DFT results

Task: estimate the rVV10 result for a Ta dopant on a Zr site (Ta_Zr) in ZrHf2S2Se4 in P-3m1 (on 1 of 4 sublattice sites) (remark: doubtful: the moment doesn't fit the electron count, so bands are partly filled on this k-mesh).
Answer: total magnetization of the cell 0.761 μ_B and largest local spin magnetic moment μ_spin 0.249 μ_B

Task: estimate the LAK result for a neutral Ti self-interstitial (Ti_i) in NbTiBa2O6 in P4/mmm (pure-element reservoirs, 30-atom supercell) (remark: doubtful: it includes the strain energy of another functional's geometry).
Answer: formation enthalpy 6.2 eV

Q: What does LDA give for RbAlS2 in C2/c?
A: The incompressibility is 23 GPa.

Task: estimate the HISS result for an In dopant on a Si site (In_Si) in Ga3Ba2Si in Fmmm (on 1 of 4 sublattice sites).
Answer: DOS within ~0.4 eV of EF 0.353 states/eV per atom

Q: What does r²SCAN give for Os2Ba6N6O in R-3?
A: The lattice constant a is 8.087 Å, the length of lattice vector c is 17.30 Å, the ρ is 6.629 g/cc, the nearest-neighbor distance averaged over all atoms is 2.235 Å and the mean nearest-neighbour (NN) distance of osmium for a coordination number of 3 is 1.818 Å.

Q: What does GGA-PBEsol give for a neutral B vacancy (V_B) in CaB2NbO6 in R-3 (pure-element reservoirs, 40-atom supercell)?
A: The formation enthalpy is -0.6 eV.

Task: estimate the GGA-PBEsol result for a neutral Al vacancy (V_Al) (3-fold site) in Al8InSr5 in R-3m (pure-element reservoirs, 28-atom supercell).
Answer: formation enthalpy 1.2 eV

Q: What does GGA-PBEsol give for a Sb dopant on a Ni site (Sb_Ni) in Mn3Ni2O8 in C2/m (on 1 of 8 sublattice sites) (remark: doubtful: the moment doesn't fit the electron count, so bands are partly filled on this k-mesh)?
A: The total magnetization of the cell is 21.53 μ_B and the largest local spin magnetic moment μ_spin is 2.397 μ_B.

Q: What does r²SCAN give for InRh4Mg5 in P4/mmm?
A: The DOS within ~0.2 eV of EF is 0.441 states/eV per atom.

Task: estimate the LDA result for an Al2GaMg2(001) slab in P2/m (6.9 Å slab) (remark: doubtful: it includes the strain energy of another functional's geometry).
Answer: surface formation energy 1.0 J m⁻²

Task: estimate the vdW-DF result for an isolated sheet of V2Pd3S8 in P-3m1 (3-layer).
Answer: electron affinity χ 5.3 eV

Q: What does GGA-PBEsol give for Rh2CeB2C in I4/mmm?
A: The mean atomic volume is 12 Å^3/atom.
In experiments on Rh2CeB2C (I4/mmm), the volume is 12.52 Å³/atom (diffraction).